HfAg2Se3 in C2/m, P = 1 GPa by HSE → calculated smallest direct gap 1.597 eV
tetragonal copper cadmium germanium selenide by HSE → calculated smallest direct gap 0.873 eV, median energy of the optical transitions 4.524 eV; vs lab value: band gap 1.2 eV (α, stannite type)
InSc2LuN4 in P2/m by WC → calculated smallest direct gap 0.628 eV
C6Cl6 in P21/c by DD-PBE0 → calculated smallest direct gap 6.115 eV
TiSn3Se8, sheet, -0.75% uniaxial strain in its plane, at right angles to a shortest lattice vector by HSE → calculated smallest direct gap 1.257 eV, energy relative to the unstrained cell 0.459 meV/atom, uniaxial stress, positive in tension -0.458 N/m
Cs2Rb2KCuSb2 in R-3m, -1% biaxial strain in the (10-10) plane by GW (G0W0@r2SCAN) → calculated smallest direct gap 1.765 eV
ordered AlP0.125As0.375Sb0.5 in C2, uniaxial strain ε = -1.5% along [010] by HSE06@PBE → calculated smallest direct gap 1.675 eV
Al7N3P3As in Imm2, cell parameters taken from Ga7N3P3As by HSE → calculated smallest direct gap 0.947 eV
LiHTe in Pmc21, +0.75% biaxial strain in the (100) plane by HSE06@PBE → calculated smallest direct gap 2.744 eV
Rb2Na2Cu2SbP in Pm by HSE → calculated smallest direct gap 1.400 eV, median energy of the optical transitions 3.810 eV
ordered Hf0.75Zr0.25O2 in Amm2, +3% biaxial strain parallel to (001) by evGW0@r2SCAN → calculated smallest direct gap 5.790 eV
rubidium orthosilicate in P-1, uniaxial strain ε = -1% along [100] by HSE06@PBE → calculated smallest direct gap 4.374 eV
NbAlF8 in Amm2 by TASK → calculated smallest direct gap 5.495 eV
ordered Mg0.125Zn0.875S0.875Se0.125 in P3m1 by PBEsol+D3(BJ) → calculated smallest direct gap 1.740 eV
lead sulphide in P6_3mc, biaxially strained by +2% in the (0001) plane, cell otherwise fixed by r2SCAN0 → calculated smallest direct gap 1.613 eV; vs lab value: unstrained PbS (rocksalt, Fm-3m): smallest direct gap 0.41 eV (300 K, direct)
In2Al5As6Sb in R3m by HSE → calculated smallest direct gap 0.382 eV
Pb2Cd2SSe3 in Cm by B3PW91 → calculated smallest direct gap 1.664 eV
gamma-lead tetragermanate, +3.6% [100] uniaxial strain, lateral dimensions fixed by LAK → calculated smallest direct gap 4.303 eV
Cd2PbRb2Se4 in C2/m by M05 → calculated smallest direct gap 3.416 eV, median energy of the optical transitions 6.197 eV
baddeleyite-type TaNO by r2SCAN0 → calculated smallest direct gap 4.408 eV; vs lab value: smallest direct gap 2.67 eV (powder, optical)
Sc2BaTe4O12 in P-1, uniaxial strain ε = -3.6% along [100] by HSE → calculated smallest direct gap 4.902 eV, median energy of the optical transitions 8.852 eV
PbZr2SrBa2O9 in P-3m1 by AM05 → calculated smallest direct gap 3.209 eV
SrHOCl in P6_3mc, biaxially strained by +2.25% in the (11-20) plane, cell otherwise fixed by r²SCAN → calculated smallest direct gap 5.533 eV
ordered PbSn2Se2.5Te0.5 in P3m1 by GW (G0W0@HSE06) → calculated smallest direct gap 0.369 eV
CdBe2S3 in Cc, on the lattice of MgBe2S3 by HSE → calculated smallest direct gap 4.111 eV, median energy of the optical transitions 8.111 eV
ordered In0.2Sc0.8N in I4/m, -1.5% biaxial strain parallel to (001) by optB88-vdW → calculated smallest direct gap 1.417 eV
Hf2TiSiO8 in Cmm2, -3% biaxial strain in the (001) plane by DFT-LDA → calculated smallest direct gap 2.131 eV
copper barium tin sulfide in I222 by HSE → calculated smallest direct gap 2.155 eV; vs lab value: BaCu2SnS4 (trigonal, P31): band gap 1.96 eV
dibarium silicate in P2_1/m, biaxially strained by -3.6% in the (100) plane, cell otherwise fixed by HSE → calculated smallest direct gap 6.482 eV, mean in-plane stress, positive in tension -5.281 GPa
PtSnTiS6 in R3 by HSE06+D3(BJ) → calculated smallest direct gap 1.804 eV
PtI2Br in C2/c, +2% biaxial strain parallel to (001) by HSE → calculated smallest direct gap 1.078 eV
ferroelectric LiNbO3 in R3c by HSE → calculated smallest direct gap 5.000 eV; vs lab value: smallest direct gap 4.12 eV (optical absorption)